Computed values

1. CuAl7 (Pmmm, no. 47): MACE-MPA-0 (machine-learned potential) volume 15.8 Å³ per atom
2. Cd3Mg3S4Se2 (P3m1, no. 156): LDA volume 24.6 Å³ per atom
3. CoGa3 (P42/mnm): PBE volume 16.0 Å³ per atom [measured: volume 15.64 Å³/atom (diffraction)]
4. Hf4Zr2TiIrSi8 (Pm): r²SCAN volume 16.4 Å³ per atom
5. ZnCdSe2 (P-4m2, no. 115): PBE volume 26.6 Å³ per atom
6. KRbSn2O3 (R-3m, no. 166): MACE-MPA-0 (machine-learned potential) volume 24.5 Å³ per atom
7. CaHfTe3 (Pnma, no. 62): PET-MAD-S 1.6 (machine-learned potential) volume 31.0 Å³ per atom
8. CSi3 (R3m): Tersoff (force field) volume 14.5 Å³ per atom